Calculated properties

Q: What does DFT-r2SCAN give for a neutral Pd-on-La antisite (next to 12 Si) in La2PdSi3 (P6/mmm) (24-atom cell, from the pure elements)?
A: The E_f is 3.61 eV.

Task: estimate the r2SCAN+SOC result for PuAl4 (No. 74) (remark: not the ground state).
Answer: DOS within ~0.2 eV of E_F 0.784 states/eV per atom, largest single-site spin moment (m_max) 4.870 μ_B and largest orbital moment magnitude on any atom 1.430 μ_B

Task: estimate the DFT-PBEsol result for a (001)-oriented film of BaSr (about 10 Å thick).
Answer: DOS within ~0.2 eV of E_F 1.461 states/eV per atom

Task: estimate the DFT-r2SCAN result for CsKSiF6 (No. 216).
Answer: effective mass of electrons 0.55 mₑ

Task: estimate the PET-MAD-S 1.6+D3(BJ) (machine-learned potential) result for AlIn5Ga2Te2Se6 (No. 6).
Answer: cell volume per atom 28.8 Å^3/atom

Q: What does HISS give for MgLa2Ni4Ge3 (No. 115)?
A: The DOS within ~0.4 eV of E_F is 0.452 states/eV per atom.

Q: What does LAK give for a neutral N interstitial in Y6ScAlN8 (R-3m) (48-atom cell, from the pure elements) (remark: doubtful: it includes the strain energy of another functional's geometry)?
A: The E_f is 1.40 eV.

Task: estimate the OFR2 result for the (010) surface of Sn2SiGe2 (C2/m) (7.6 Å film).
Answer: DOS within ~0.2 eV of E_F 0.500 states/eV per atom

Task: estimate the optPBE-vdW result for the Co2Cu5(100) surface (No. 12) (8.2 Å film).
Answer: DOS within ~0.2 eV of E_F 0.769 states/eV per atom, spin polarization near the Fermi level -56.81 % and largest single-site spin moment (m_max) 1.590 μ_B

Task: estimate the PET-MAD-S 1.6+D3(BJ) (machine-learned potential) result for a neutral In-on-Si antisite defect (InSi) in Cu2In2SiS6 (No. 9) (44-atom cell, from the pure elements).
Answer: E_f 1.87 eV

Q: What does MGGAC give for Pd3TlH (No. 221)?
A: The DOS within ~0.4 eV of E_F is 0.114 states/eV per atom.

Q: What does DFT-PBEsol give for the (001) surface of Fe2Ni (Cmcm) (3.4 Å film)?
A: The net spin moment is 2.18 μB/atom.

Q: What does DFT-PBEsol give for Bi substituting for Si (BiSi) in Zn2SnSiN4 (No. 31) (1 in 4)?
A: The ΔE_sub is 6.45 eV.

Q: What does DFT-HSE06 give for Zn substituting for Mo (ZnMo) in WC-type MoN (No. 187) (5.56% Zn) (remark: doubtful: the cell isn't fully relaxed)?
A: The DOS within ~0.4 eV of E_F is 0.403 states/eV per atom.

Task: estimate the DFT-PBEsol result for a neutral Hf vacancy (next to 3 C and 3 N) in Hf4Cr2CN5 (P-3m1) (48-atom cell).
Answer: DOS within ~0.4 eV of E_F 0.292 states/eV per atom, spin polarization near the Fermi level 5.77 %, net spin magnetisation per cell 18.91 μ_B and largest single-site spin moment (m_max) 2.283 μ_B

Q: What does DFT-r2SCAN give for the Cu2SiS3(100) surface (No. 36) (5.4 Å film)?
A: The computed minimum direct energy gap is 2.123 eV.
In experiments on bulk Cu2SiS3 (Cc), the band gap is 2.56 eV (powder).